When a neutral missing O atom (next to 1 Ge and 2 Sn) in SnGeO4 (Pnc2) (24-atom cell) is calculated with HSE06@PBE, the calculated max. energy gap near EF is 1.939 eV and the calculated ε(lowest unoccupied) − ε(highest occupied) is 1.939 eV.

We ran PBEsol on a neutral missing N atom (site 3 of 4) in GeSi2N4 (P21/m) (28-atom cell) and found that its calculated max. energy gap near EF is 1.297 eV and its calculated ε(lowest unoccupied) − ε(highest occupied) is 0.000 eV.

We ran LDA on La2Si3O9 (P63/m) and found that its calculated max. energy gap near EF is 4.406 eV and its calculated ε(lowest unoccupied) − ε(highest occupied) is 4.406 eV.

When a neutral P-on-Sb antisite defect in In4SbP3 (P-43m) (32-atom cell) is calculated with r²SCAN+rVV10, the calculated max. energy gap near EF is 0.404 eV and the calculated ε(lowest unoccupied) − ε(highest occupied) is 0.404 eV.

We ran PBE on substitutional Sr on the Ba site (site 1 of 2) in Ba3ZrSn2O9 (P4/mmm) (1 in 6) and found that its calculated max. energy gap near EF is 1.368 eV and its calculated ε(lowest unoccupied) − ε(highest occupied) is 1.368 eV.

When a neutral As-on-Sb antisite defect in GaBAsSb (R3m) (28-atom cell) is calculated with HSE06@PBE, the calculated max. energy gap near EF is 1.299 eV and the calculated ε(lowest unoccupied) − ε(highest occupied) is 1.299 eV.

When Rb2PtI6 (Fm-3m) is calculated with HSE06, the calculated max. energy gap near EF is 1.069 eV and the calculated ε(lowest unoccupied) − ε(highest occupied) is 1.069 eV. Experimentally, Rb2PtI6 (Fm-3m) has a band gap of 1.33 eV (powder).

We ran PBEsol on substitutional Sn on the Al site in CuPt-ordered GaAlAs2 (1 in 7) and found that its calculated max. energy gap near EF is 0.651 eV and its calculated ε(lowest unoccupied) − ε(highest occupied) is 0.000 eV.

When substitutional Cu on the Mg site (site 2 of 3) in Mg2ZnO3 (P-6m2) (25% Cu) is calculated with PBE, the calculated max. energy gap near EF is 0.201 eV and the calculated ε(lowest unoccupied) − ε(highest occupied) is 0.000 eV.

When a neutral Sn interstitial in SnPt2S3Se3 (P3m1) (36-atom cell) is calculated with r²SCAN+rVV10, the calculated max. energy gap near EF is 0.277 eV and the calculated ε(lowest unoccupied) − ε(highest occupied) is 0.000 eV.

We ran LDA on a neutral missing Na atom in NaLiTaNbO6 (R3) (40-atom cell) (remark: doubtful: the moment doesn't fit the electron count, so bands are partly filled on this k-mesh) and found that its calculated max. energy gap near EF is 2.890 eV and its calculated ε(lowest unoccupied) − ε(highest occupied) is 0.000 eV.

We ran r²SCAN+D3(BJ) on substitutional Cd on the In site in InAl3N4 (P3m1) (1 in 4) and found that its calculated max. energy gap near EF is 1.666 eV and its calculated ε(lowest unoccupied) − ε(highest occupied) is 0.000 eV.

When MgBi2TiS6 (R3) is calculated with PBEsol0, the calculated max. energy gap near EF is 2.229 eV and the calculated ε(lowest unoccupied) − ε(highest occupied) is 2.229 eV.

When rutile NiF2 (P42/mnm) is calculated with PBE0, the calculated max. energy gap near EF is 6.782 eV, the calculated ε(lowest unoccupied) − ε(highest occupied) is 6.782 eV and the max. atomic spin moment ms is 1.752 μB. As measured, it has a band gap of 9.0 eV and an ordered moment of 1.96 μB (rutile with small orthorhombic distortion below TN, single crystal, for Ni, 10 K, high-energy nonresonant magnetic x-ray diffraction).

When N substituting for O (3-fold site) in MgPbSn2O6 (R3) (1 in 18) is calculated with PBE0 (remark: doubtful), the calculated max. energy gap near EF is 1.900 eV.

We ran PBE0@PBE on S (P3121) and found that its calculated max. energy gap near EF is 4.338 eV and its calculated ε(lowest unoccupied) − ε(highest occupied) is 4.338 eV. Measurements on S (Fddd) find a band gap of 2.6 eV (300 K).

We ran r²SCAN on substitutional Se on the Cl site in matlockite-type SrFCl (1 in 8) and found that its calculated max. energy gap near EF is 4.169 eV and its calculated ε(lowest unoccupied) − ε(highest occupied) is 0.870 eV.

We ran PBE on a neutral Ga-on-Al antisite defect in Cu2AlGaO4 (P-3m1) (32-atom cell) and found that its calculated max. energy gap near EF is 1.154 eV and its calculated ε(lowest unoccupied) − ε(highest occupied) is 1.154 eV. Measurements on undoped CuAl0.5Ga0.5O2 (alloy, R-3m) find a band gap of 2.84 eV (optical absorption).

When a neutral Ge vacancy (site 2 of 6) in Ge6SeTe5 (Cm) (36-atom cell) is calculated with PBEsol, the calculated max. energy gap near EF is 0.501 eV and the calculated ε(lowest unoccupied) − ε(highest occupied) is 0.000 eV.

When a neutral missing S atom (next to 2 Sn and 1 Zr) in a sheet of ZrSn2S6 (27-atom cell) is calculated with PBE0@PBE, the calculated max. energy gap near EF is 2.172 eV and the calculated ε(lowest unoccupied) − ε(highest occupied) is 2.172 eV.

We ran r²SCAN on substitutional C on the B site (next to 5 B and 1 P) in B6P (R-3m) (1 in 24) and found that its calculated max. energy gap near EF is 2.509 eV and its calculated ε(lowest unoccupied) − ε(highest occupied) is 0.000 eV. As measured, undoped B6P (R-3m) has a band gap of 3.3 eV (300 K, indirect).

When a neutral missing Zn atom in Zn4GeSiO8 (I-4) (28-atom cell) is calculated with PBEsol, the calculated max. energy gap near EF is 2.448 eV and the calculated ε(lowest unoccupied) − ε(highest occupied) is 0.000 eV.

When In3P2As (Cm) is calculated with HSE06, the calculated max. energy gap near EF is 0.923 eV and the calculated ε(lowest unoccupied) − ε(highest occupied) is 0.923 eV.

We ran HSE06+D3(BJ)-ATM on a neutral missing O atom (site 6 of 6) in CdZn5O6 (P3m1) (36-atom cell) and found that its calculated max. energy gap near EF is 0.953 eV and its calculated ε(lowest unoccupied) − ε(highest occupied) is 0.953 eV.